Calculations on WS₂ [#187] (under an applied pressure of 3 GPa) with LDA+SOC yield a hole mass (harmonic mean over directions) of 0.831 m_e. In experiments on WS2 (single-layer 2H, P63/mmc), the hole mass is 0.45 m_e (monolayer, doped, 85 K, ARPES).